Calculated properties

Formula & Symmetry & Functional & Result & measured \\
\hline
disodium peroxide & P$\bar{6}$2m & DFT (LDA) & lattice constant a 6.057 Å; length of lattice vector c 4.328 Å & a = 6.22, c = 4.47 Å (hexagonal) \\
wurtzite AlN & P63mc & AM05 & bulk elastic modulus 201 GPa & bulk modulus 202 GPa (wurtzite) \\
MgO & Fm-3m & vdW-DF3-opt2 & G$_{iso}$ 127 GPa; orientation-averaged Young's modulus 300 GPa; isotropic Poisson's ratio 0.182; elastic constant C$_{11}$ 292 GPa; elastic constant C$_{12}$ 89.2 GPa; elastic constant C$_{13}$ 89.2 GPa & shear modulus 130 GPa (periclase, 298 K), Young's modulus 320 GPa (cubic), Poisson's ratio 0.18 (295 K, Voigt-Reuss-Hill average of measured elastic constants), C11 296.7 GPa (rocksalt (cubic periclase), single crystal, 300 K, Brillouin light scattering), C12 95.1 GPa (rock salt, single crystal, 300 K, Brillouin light scattering with XRD) \\
monoclinic lithium zirconium oxide & - & DFT-HSE06 & calculated minimum vertical gap between the valence and conduction bands 5.60 eV & smallest direct gap 5.5 eV (powder, UV-vis diffuse reflectance) \\
spinel cadmium thioindate & - & RPBE & static dielectric constant 15 & static permittivity 17 \\
bismuth copper selenium oxide & P4/nmm & optB86b-vdW & elastic constant C$_{33}$ 96.2 GPa; elastic constant C$_{44}$ 30.3 GPa; elastic constant C$_{66}$ 43.1 GPa & - \\
rhombohedral Sb & R-3m & revPBE & elastic constant C$_{33}$ 25.3 GPa; elastic constant C$_{44}$ 22.0 GPa; elastic constant C$_{66}$ 29.9 GPa & C33 42.7 GPa (single crystal, 293 K, ultrasonic), C44 39.3 GPa (single crystal, 295 K), C66 34.2 GPa (single crystal, 298 K) \\
spinel ferrous chromite & - & DFT-PBE & average volume per atom 11 Å³ per atom & volume 10.50 Å³/atom (diffraction) \\
SrMgSnSe$_4$ & Fdd2 & DFT-r2SCAN & lattice constant a 21.963 Å; b-axis length 22.116 Å; length of lattice vector c 13.490 Å & a = 21.76, b = 21.858, c = 13.406 Å (293 K, diffraction, on the paper's own axes) \\
indium trichloride & C2/m & r²SCANh & calculated bandgap energy 5.0 eV & - \\
Zr$_2$InC MAX phase & - & PBE0 & G$_{iso}$ 92.3 GPa; orientation-averaged Young's modulus 224 GPa; isotropic Poisson's ratio 0.214; elastic constant C$_{11}$ 275 GPa; elastic constant C$_{12}$ 71.4 GPa; elastic constant C$_{13}$ 60.5 GPa & - \\
antifluorite sodium monosulfide & - & PBE+D3 & bulk elastic modulus 32 GPa & bulk modulus 49.4 GPa (antifluorite, isothermal, literature value used as model input) \\